DFT results

trigonal Pd9InPb2 [P-3m1] was studied in PET-OMat-S (machine-learned potential), where its Hill shear modulus equals 43.20 GPa, its isotropic Young's modulus in the Voigt–Reuss–Hill (VRH) scheme equals 116.6 GPa, its second-order elastic constant C11 equals 196.6 GPa, its second-order elastic constant C12 equals 100.6 GPa, its second-order elastic constant C13 equals 90.57 GPa and its second-order elastic constant C33 equals 204.5 GPa.

Within vdW-DF, RuCoCuAl [P4mm] (+4.5% shear strain between [001] and [110]) is found to have an electronic DOS in a window of about ±0.2 eV centered on the Fermi energy of 1.232 states/eV per atom, a ⟨vF⟩ of 2.530 10⁵ m/s, a DOS spin polarization near EF of -35.61 % and a maximum atom-resolved spin moment of 0.911 Bohr magnetons.

monoclinic CoTeI [P2_1/m] was studied in LDA (remark: doubtful), where its hole effective mass (harmonic mean over directions) equals 1.126 m_e.

Ti3WCN2 [Imm2] was studied in PBEsol, where its electronic DOS in a window of about ±0.2 eV centered on the Fermi energy equals 0.426 states/eV per atom.

Cs4Ca2Cl4IBr3 [Amm2] (+1% uniaxial strain along [010]) was studied in PBEsol, where its calculated direct band gap equals 4.392 eV.

Within PBEsol, rock-salt NaF [Fm-3m] (-0.8% biaxial strain parallel to (001)) is found to have a volume of 12.2 Å³/atom. Measurements on unstrained NaF (Fm-3m) find a volume of 12.49 Å³/atom (341 K, diffraction).

Within PBEsol, rhombohedral V2S3 [R-3c] is found to have a volume of 15.0 Å³/atom.

Within SCAN+rVV10, hexagonal LaIn2 [P6/mmm] is found to have an electronic DOS in a window of about ±0.2 eV centered on the Fermi energy of 0.526 states/eV per atom and a ⟨vF⟩ of 5.659 10⁵ m/s.

hexagonal Ti4InP3 [P6_3/mmc] was studied in AM05, where its electronic DOS in a window of about ±0.4 eV centered on the Fermi energy equals 0.544 states/eV per atom.

Within PET-MAD-S 1.6 (machine-learned potential), Sc2Ge3 [Immm] is found to have a compression modulus of 84 GPa.

Within rev-vdW-DF2, HP1-SiS2 [P21/c] (-1.2% uniaxial strain along [001]) is found to have an effective mass of electrons of 0.56 m_e.

Within r2SCAN, tetragonal Ga2AsBi [I-42d] (at p = 4.5 GPa) is found to have a volume of 25.2 Å³/atom.